DFT results

Compound  Symmetry  System  experiment  Theory  Remark  Result
GdO  Fm-3m  -  -  DFT-r2SCAN  -  heat of formation -2.96 eV atom⁻¹
Mg2O4S2  P212121  -  -  r²SCAN+rVV10  -  heat of formation -2.01 eV atom⁻¹
Bi2S5Sn  C2/m  -  -  r²SCAN+rVV10  -  heat of formation -0.45 eV atom⁻¹
CuGaNiSc  F-43m  -  -  revTPSS  -  ρ_calc 7.17 g/cm3; N(EF) 0.56 per eV per atom
O6SiW2  Pnma  -  -  DFT-r2SCAN  -  average volume per atom 11.2 Å³ per atom
Cu3Na3O4  C2/m  -  -  r²SCAN+U  -  average volume per atom 12.1 Å³ per atom
Al3SbTb6  Pmc21  -  -  DFT-r2SCAN  -  heat of formation -0.56 eV atom⁻¹
AgCu2AsS4  I-42m  -  -  DFT-HSE06  -  magnetization M 0.00 μB per atom
CoMn2S3  Immm  -  -  r²SCAN+rVV10  -  ρ_calc 4.53 g/cm3; energy relative to competing phases 75 meV/atom; atomisation energy per atom 4.35 eV atom⁻¹
NiPt  R-3m  -  Ni0.5Pt0.5 (alloy, Fm-3m): saturation moment per atom 0.22 μB (average moment per atom)  DFT-r2SCAN  the magnetic order is undecided  magnetization M 0.56 μB per atom
BiCdLi  Pnma  start: HSE06  -  G0W0@HSE06 with spin-orbit coupling  -  classification margin from one-shot GW 0.46 eV; E_inv (G0W0, negative for inverted bands) -0.46 eV; lasting inversion energy E_inv at the G_0W_0 level -0.46 eV
C2Mo2Ta  Pbcn  -  -  DFT-r2SCAN  -  heat of formation -0.32 eV atom⁻¹
CoLa11NiSb10Te(10-1)  P1  -  -  DFT-r2SCAN  -  surface formation energy 0.88 J m⁻²
HgTe4Ti2  Fd-3m  double counting: fixed, bands: pbesol, kelvin: 600  -  PBEsol+DMFT at 600 K with a fixed double counting, paramagnetic  -  charge gap of the paramagnetic DMFT solution 0.0 eV; DMFT mass renormalization 1.84; coefficient of the T-linear electronic heat capacity per formula unit in DMFT 43.3 mJ/(mol K²); largest screened local moment along one axis from paramagnetic DMFT 0.76 μB; maximum instantaneous local moment along a single axis (DMFT) 1.65 μB
O3SrTc  Cmc21  -  -  DFT-r2SCAN  -  ρ_calc 6.16 g/cm3; energy relative to competing phases 22 meV/atom; atomisation energy per atom 5.72 eV atom⁻¹
ordered PdSe0.5S0.5  Cccm  -  -  r²SCAN+rVV10  -  ρ_calc 7.28 g/cm3; energy relative to competing phases 10 meV/atom; atomisation energy per atom 4.08 eV atom⁻¹
MgO5SbSc  C2/c  -  -  r²SCAN+rVV10  -  heat of formation -2.63 eV atom⁻¹
IrOsTa  I41/amd  along: 0 0 1  -  DFT-r2SCAN  -  c-axis ideal tensile strength σ_ideal 43.2 GPa; critical tensile strain εc at peak stress 16 %
Co3Ga12Mn  Amm2  -  -  DFT-r2SCAN  -  compression modulus 109 GPa
Fe9Ga4Sc2Si2  R-3m  -  -  DFT-r2SCAN  -  compression modulus 140 GPa
Mg2O8Sn3  P63mc  -  -  DFT-r2SCAN  -  heat of formation -2.15 eV atom⁻¹
YAgTa2Te6  P-1  -  -  r²SCAN+rVV10  -  largest atomic magnetic moment 0.23 μB; magnetization 0.00 T; abs(P(EF)) 0.00 %
Sb2SiTe5  I4/mmm  -  -  r²SCAN+rVV10  -  average volume per atom 29.4 Å³ per atom
MgMnSe6Ta2  P3  -  -  r²SCAN+rVV10  -  heat of formation -1.00 eV atom⁻¹
Ag2Bi2O3  I4/mmm  -  -  r²SCAN+rVV10  -  ρ_calc 8.94 g/cm3; energy relative to competing phases 558 meV/atom; atomisation energy per atom 3.26 eV atom⁻¹; N(EF) 0.38 per eV per atom
AuF12Na4Ni3  P21/c  -  -  DFT-r2SCAN  -  ρ_calc 4.80 g/cm3; energy relative to competing phases 76 meV/atom; atomisation energy per atom 3.95 eV atom⁻¹
Bi3GaSe6  P21/m  -  -  DFT-r2SCAN  -  average volume per atom 29.7 Å³ per atom
LiMgHf2Ir2AlSn  R3m  -  -  r²SCANh  -  average volume per atom 16.3 Å³ per atom
Ba2Sc2Te5  Cmcm  -  -  DFT-r2SCAN  -  heat of formation -1.67 eV atom⁻¹
HfTi3O5  Pm  -  -  r²SCAN+U  -  magnetization M 0.00 μB per atom
AlFeO6Rh2  R3  -  -  r²SCAN+U  -  ρ_calc 6.40 g/cm3; energy relative to competing phases 29 meV/atom
AlLiO8Sc4  P63mc  ISPIN = 1  -  r²SCAN+U  -  ρ_calc 3.63 g/cm3